## NbSSe, two-dimensional structure
DFT (PBEsol) results
mean nearest-neighbor separation: 2.500 Å
z_max − z_min of the atomic positions: 3.221 Å
lattice constant a: 3.362 Å
mean distance d_avg of the 6 nearest atoms from the Nb site: 2.524 Å

## VCuCl2F (C2/m), at 4.5 GPa
BLYP results
maximum atom-resolved spin moment: 2.619 μB

## W4S5Se3 (P3m1), (0001) in-plane biaxial strain of -3%, no out-of-plane cell relaxation
HSE06@PBE results
theoretical electronic band gap: 1.11 eV

## Ba2OsInO6 (Fm-3m)
MACE-MPA-0 (machine-learned potential) results
remark: not the ground state
heat of formation: -2.06 eV atom⁻¹

## CdSiMoO6 (P312)
HSE06@PBE results
theoretical Eg (direct): 3.977 eV

## Al4PAs2Sb (Pmm2), +0.8% uniaxial deformation along [100]
DFT (PBE) results
V/N: 24.4 A^3/atom

## InGaO3 (Cm), +3% [001] uniaxial strain, lateral dimensions fixed
DFT-LDA results
electron effective mass: 0.17 m_0

## GeSb2S4, sheet
DFT-LDA results
remark: doubtful
ionization potential: 5.23 eV

## SrSnO3 (P4/mbm)
PET-MAD-S 1.6 (machine-learned potential) results
V/N: 13.3 A^3/atom
measured: SrSnO3 (Pnma): volume 13.07 Å³/atom (diffraction)

## CuAu-ordered Ga2AsSb (P-4m2)
DFT (PBEsol) results
remark: doubtful
Voigt–Reuss–Hill shear modulus: 32.11 GPa
E_VRH: 81.57 GPa
elastic constant C11: 101.9 GPa
elastic constant C12: 32.70 GPa
elastic constant C13: 42.22 GPa
elastic constant C33: 94.20 GPa

## RuNi (P3m1)
RPBE results
remark: doubtful: it includes the strain energy of another functional's geometry
heat of formation: 0.14 eV atom⁻¹

## Pt3NiSiGe3 (Pm)
DFT (PBE) results
remark: doubtful: it includes the strain energy of another functional's geometry
heat of formation: -0.47 eV atom⁻¹